Calculated properties

Cd5HgS2Se4 in P3m1; DFT-PBE (remark: doubtful: it includes the strain energy of another functional's geometry); E_form: -0.55 eV/atom
CoZnTe2 in No. 115; DFT-HSE06; calculated Eg: 2.14 eV
zinc blende Si0.5Ge0.5, +2% axial strain in the [111] direction; PET-OMAD-S (machine-learned potential); lowest zone-centre optic mode frequency (negative when imaginary): 392.6 1/cm
InCuGa2O4 in No. 187; DFT-PBEsol; bulk modulus K: 154 GPa
ordered K0.5Li0.5Ta0.5Nb0.5O3 in No. 146; MACE-MPA-0 (machine-learned potential); volume: 13.2 Å³/atom
Sc2In2AlN5 in R3m; DFT-PBEsol; unit cell dimension a: 3.161 Å; unit cell dimension c: 38.66 Å; D_calc: 6.202 g cm⁻³; nearest-neighbor distance averaged over all atoms: 2.213 Å; minimum first-shell distance around In: 2.282 Å; distance from indium to the furthest atom in its first coordination sphere: 2.321 Å
ordered Sn0.5Si0.25Ge0.25O2 in No. 47; DFT-r2SCAN; conduction-band effective mass: 0.26 mₑ
ε-TiH2 in I4/mmm; revPBE; lowest zone-centre optic mode frequency (negative when imaginary): 1078 1/cm
manganese(II) bromide in No. 164, at the lattice parameters of CoBr2; DFT (LDA); calculated Eg: 0.70 eV [expt.: MnBr2 (P-3m1): band gap = 5.1 eV (film, 2 layers, 1.7 K, scanning tunnelling spectroscopy)]
calomel (mercurous chloride); r²SCAN+rVV10; volume: 26.9 Å³/atom [expt.: volume = 27.35 Å³/atom (diffraction)]
6H-silicon carbide, -0.5% axial strain in the [11-20] direction; MEAM (force field); volume: 10.3 Å³/atom [expt.: unstrained SiC (6-layer polytype, P63mc): volume = 10.36 Å³/atom (diffraction)]
ordered Sn0.25Si0.75O2 in No. 156; DFT-PBE; E_form: -2.34 eV/atom
ordered Sn0.5Si0.5O2 in No. 5, (100)-plane biaxial strain: +3%; HSE06@PBE; calculated minimum direct band gap: 3.959 eV
ScInAlN3 in No. 107; DFT-PBEsol; volume: 10.9 Å³/atom
Ag2GaBSi2 in P-6m2; DFT-PBEsol; E_form: 0.57 eV/atom
ordered Ge0.75Si0.25 in No. 156, [1-100]–[0001] shear strain: +5.4%; DFT-PBE (remark: without LO-TO splitting); ω_max(Γ): 383 1/cm